Computed values

Within DFT-r2SCAN, Ga₂Ti₂La [I4/mmm, no. 139] is found to have a net magnetic moment of 0.48 μB/atom.

InSc₂LaN [P4/mmm, no. 123] was studied in DFT-HSE06, where its computed band gap equals 0.00 eV.

GeF₄ [I4̄3m, no. 217] (at a pressure of 6 GPa) was studied in MACE-MPA-0+D3(BJ) (machine-learned potential), where its volume equals 13.6 Å³/atom. Experiment gives GeF4 (I-43m) at ambient pressure a volume of 16.50 Å³/atom (diffraction).

CuAl2-type In₂Ag was studied in HISS+SOC, where its computed band gap equals 0.00 eV. In experiments on it, the band gap is 0 eV (C16, a metal, no gap).

HRhO₂ [Pmn2₁, no. 31] was studied in DFT-PBEsol, where its computed band gap equals 0.52 eV.

TlK₂CsCl₄ [P2/m, no. 10] (biaxial ε∥ = +2.4%, (001) plane) was studied in DFT-r2SCAN, where its lowest optical phonon at the zone centre (negative if imaginary) equals 29.54 cm⁻¹, its mean electronic relative permittivity equals 2.609 and its long-wavelength refractive index (mean over directions) equals 1.615.

Ba3TaN3 [Cmcm] was studied in MACE-MPA-0 (machine-learned potential), where its formation energy equals -0.77 eV/atom.

Sc4La3BiO12 [P1] was studied in DFT-r2SCAN, where its bulk modulus equals 136 GPa.

Within MACE-MPA-0 (machine-learned potential), ordered Cs₀.₅K₀.₅LiS [P4mm, no. 99] is found to have a formation energy of -1.19 eV/atom.

YLa₂Sc [I4̄m2, no. 119] was studied in PET-MAD-S 1.6 (machine-learned potential), where its elastic constant C11 equals 34.37 GPa, its elastic constant C12 equals 36.90 GPa, its elastic constant C13 equals 28.26 GPa, its elastic constant C33 equals 44.81 GPa and its elastic constant C44 equals 20.98 GPa.

Within DFT-PBEsol, CdBaOPo [P6₃mc, no. 186] (biaxial ε∥ = +1.5%, (101̄0) plane) is found to have a volume of 29.1 Å³/atom.

Within DFT-r2SCAN, GaCuRhTi [F4̄3m, no. 216] (biaxial ε∥ = -2.4%, (111) plane) is found to have a lattice constant a of 5.999 Å, a density of 8.755 g/cm³, a mean distance to the nearest neighbour of 2.556 Å, a shortest distance from Ga to its first shell of neighbours of 2.541 Å, a longest distance from Ga to its first shell of neighbours of 2.764 Å and a strain normal to the (111) plane of 2.510 %.

TaSi [I4₁md, no. 109] was studied in DFT-HSE06, where its density of states within about 0.2 eV of the Fermi level equals 0.654 states/eV per atom and its mean Fermi velocity equals 2.869 10⁵ m/s.

Within PET-OMAD-S (machine-learned potential), RhKSe₂ [R3m, no. 160] (biaxial ε∥ = -1.5%, (0001) plane) is found to have a volume of 22.0 Å³/atom.

Within DFT-r2SCAN, ordered Cd₀.₇₅Hg₀.₂₅Te [P4̄3m, no. 215] (remark: without LO-TO splitting) is found to have a highest zone-center phonon frequency of 143 cm-1.

Sn₅GeSi₃C₃ [Cm, no. 8] (biaxial ε∥ = +1%, (010) plane) was studied in PBEsol+D3(BJ), where its density of states within about 0.4 eV of the Fermi level equals 0.130 states/eV per atom.

Sn₂Co₂Si [P3̄m1, no. 164] was studied in r²SCAN-L, where its computed band gap equals 0.00 eV.

InScO₃ [P6₃/mmc, no. 194] was studied in DFT-PBEsol (remark: without LO-TO splitting), where its highest zone-center phonon frequency equals 638 cm-1.

Within DFT (LDA), Y₂LaC₃O₉F₃ [Amm2, no. 38] is found to have a computed band gap of 4.43 eV.

Within DFT-r2SCAN, Sn₄NiPd [P4/mmm, no. 123] is found to have a resistivity times mean free path, ρλ (along c) of 12.37 10⁻¹⁶ Ω m².

InAgAuPd [I4̄m2, no. 119] (biaxial ε∥ = -2.4%, (100) plane) was studied in SevenNet-0 (machine-learned potential), where its energy relative to the unstrained cell equals 5.434 meV/atom and its mean in-plane stress, positive in tension equals -2.115 GPa.

TlLiGeF₆ [P312, no. 149] was studied in LC-ωPBE, where its computed smallest direct gap equals 11.72 eV, its shear modulus (Hill average) equals 11.62 GPa, its Young's modulus (Hill average) equals 30.51 GPa, its elastic constant C11 equals 46.86 GPa, its elastic constant C12 equals 20.03 GPa and its elastic constant C13 equals 16.46 GPa.

SrPb₃O₄ [Cmmm, no. 65] was studied in mBJ (remark: doubtful), where its mean electron effective mass equals 0.22 m_e.

Pt₂FeNb [P4/mmm, no. 123] (using the NbZnPt₂ cell parameters) was studied in PBEsol+DMFT, where its largest lasting moment of a d shell in the paramagnet equals 1.460 μB, its largest instantaneous moment of a d shell equals 2.250 μB and its mass enhancement of the quasiparticles equals 2.733.

Within MACE-MPA-0+D3(BJ) (machine-learned potential), ordered BaHf₀.₅Zr₀.₅O₃ [Fm3̄m, no. 225] is found to have a lowest optical phonon at the zone centre (negative if imaginary) of 18.59 cm⁻¹.

Within EV93, Al₂BP₃ [P3m1, no. 156] (+1% axial strain in the [0001] direction) is found to have a computed smallest direct gap of 1.486 eV.

HfKCsF₆ [P312, no. 149] was studied in DFT-PBEsol, where its computed band gap equals 6.90 eV.

Pd₂Cu₂Co [P3m1, no. 156] (at a pressure of 16 GPa) was studied in mBEEF, where its net magnetic moment equals 0.46 μB/atom.

Within DFT-HSE06, ordered Si₀.₅Ge₀.₅ [P6̄m2, no. 187] (biaxial ε∥ = +0.5%, (0001) plane) is found to have a computed smallest direct gap of 1.071 eV, an energy relative to the unstrained cell of 0.644 meV/atom and a mean in-plane stress, positive in tension of 1.083 GPa.

Within DFT-r2SCAN, Sn₂NiBaGe [I4mm, no. 107] (using the SrNiSn₂Ge cell parameters) is found to have a density of states within about 0.2 eV of the Fermi level of 0.323 states/eV per atom, a Drude plasma energy (mean over directions) of 4.003 eV, a Drude plasma energy (in the basal plane) of 4.223 eV, a Drude plasma energy (along c) of 3.520 eV, a resistivity times mean free path, ρλ (mean over directions) of 20.71 10⁻¹⁶ Ω m² and a resistivity times mean free path, ρλ (in the basal plane) of 19.00 10⁻¹⁶ Ω m².

Ga₂Pd [Fm3̄m, no. 225] was studied in DFT-PBEsol (remark: without LO-TO splitting), where its highest zone-center phonon frequency equals 181 cm-1.

Within SOGGA, In₂RhIr [Pmmm, no. 47] is found to have a density of states within about 0.2 eV of the Fermi level of 0.311 states/eV per atom and a mean Fermi velocity of 6.572 10⁵ m/s.